Calculated properties

Calculations on GaY2BN4 (Pm) with PET-OMat-S (machine-learned potential) yield a ΔH_f of -1.00 eV per atom.
Calculations on AuBiTe2 (P3m1) with PET-OMat-S (machine-learned potential) yield a ΔH_f of -0.01 eV per atom.
Calculations on Hf5VC4 (P-3m1) with LAK (remark: doubtful: it includes the strain energy of another functional's geometry) yield a ΔH_f of -0.66 eV per atom.
With DFT (PBEsol), we obtain for a sheet of niobium diselenide (NbSe2) a ΔH_f of -0.83 eV per atom.
With DFT (LDA), we obtain for zirconium germanate (ZrGeO4) (Cmmm) a ΔH_f of -2.86 eV per atom.
With PBE+D3(BJ), we obtain for TaReS3Se (P3m1) a ΔH_f of -0.70 eV per atom.
With DFT (PBE), we obtain for RuTiSi4 (R-3m) (remark: doubtful: it includes the strain energy of another functional's geometry) a ΔH_f of -0.32 eV per atom.
Calculations on cobalt digermanide (CoGe2) (Cmce) with DFT (r2SCAN) (remark: doubtful: it includes the strain energy of another functional's geometry) yield a ΔH_f of -0.03 eV per atom.
With DFT (PBEsol), we obtain for Al2B3Sb5 (R3m) a ΔH_f of 0.35 eV per atom.
Calculations on Bi2SeTe2 (Cm) with DFT (LDA) (remark: doubtful: it includes the strain energy of another functional's geometry) yield a ΔH_f of -0.15 eV per atom. In the lab, Bi2SeTe2 (R-3m) shows a formation enthalpy of -102 kJ/mol (at 298 K, by electromotive force measurements).
With PET-OMat-S (machine-learned potential), we obtain for Pd3Ag3Sn2 (Pm) a ΔH_f of -0.08 eV per atom.
Calculations on Ti2Ni3C4 (P63/mmc) with DFT (PBE) yield a ΔH_f of -0.01 eV per atom.
With DFT (PBE), we obtain for BeSiP2 (P-6m2) (remark: doubtful: it includes the strain energy of another functional's geometry) a ΔH_f of 0.41 eV per atom.
With MACE-MPA-0 (machine-learned potential), we obtain for HgCdC2O6 (R-3) a ΔH_f of -1.31 eV per atom.
With DFT (LDA), we obtain for ZrAlInC (P-6m2) (remark: doubtful: it includes the strain energy of another functional's geometry) a ΔH_f of -0.31 eV per atom.
Calculations on WCrO6 (P21/m) with rev-vdW-DF2 yield a ΔH_f of -1.92 eV per atom.
With PBE+D3, we obtain for In2GaAlN4 (Pm) (remark: doubtful: it includes the strain energy of another functional's geometry) a ΔH_f of -0.56 eV per atom.
With DFT (PBE), we obtain for B2Te5 (I4/m) a ΔH_f of 0.19 eV per atom.
Calculations on MoSeTe (P-6m2) with r²SCAN+rVV10 (remark: doubtful: it includes the strain energy of another functional's geometry) yield a ΔH_f of -0.48 eV per atom.
Calculations on HfNb3O8 (C2/m) with DFT (PBEsol) yield a ΔH_f of -2.79 eV per atom.
With SevenNet-l3i5 (machine-learned potential), we obtain for Pd3NiSi8 (Cmmm) a ΔH_f of -0.27 eV per atom.
Calculations on Ga5SbP6 (P3m1) with PET-OMat-S (machine-learned potential) yield a ΔH_f of -0.25 eV per atom.
Calculations on CsCl-type CoSi (Pm-3m) with DFT (PBEsol) yield a ΔH_f of -0.53 eV per atom. Measurements on CoSi (P213) find a formation enthalpy of -100.4 kJ/mol (298 K).
Calculations on NbTaV2O8 (Pmmm) with DFT (PBEsol) (remark: doubtful: it includes the strain energy of another functional's geometry) yield a ΔH_f of -2.51 eV per atom.
With DFT (PBE), we obtain for Co3PdGeSi3 (Pm) (remark: doubtful: it includes the strain energy of another functional's geometry) a ΔH_f of -0.43 eV per atom.
With DFT (LDA), we obtain for NaAg2BiS4 (I-42m) a ΔH_f of -0.29 eV per atom.
Calculations on rutile-type tungsten dioxide with DFT (r2SCAN) yield a ΔH_f of -2.02 eV per atom. Experiment gives WO2 (P21/c) a formation enthalpy of -589.5 kJ/mol (298.15 K).
With PET-OMat-S (machine-learned potential), we obtain for W2Ga3 (P4/m) a ΔH_f of 0.30 eV per atom.
With MACE-MPA-0 (machine-learned potential), we obtain for NaCl-type zinc sulfide a ΔH_f of -0.51 eV per atom. When ZnS (phase not stated) is measured, the formation enthalpy is -206 kJ/mol (298 K).
With DFT (PBE), we obtain for Sr2HfSnO6 (P4/mmm) a ΔH_f of -2.75 eV per atom.
With DFT (PBEsol), we obtain for ReNiBi (F-43m) a ΔH_f of 0.99 eV per atom.
Calculations on Li4TiH4 (I4/m) with DFT (PBEsol) yield a ΔH_f of -0.20 eV per atom.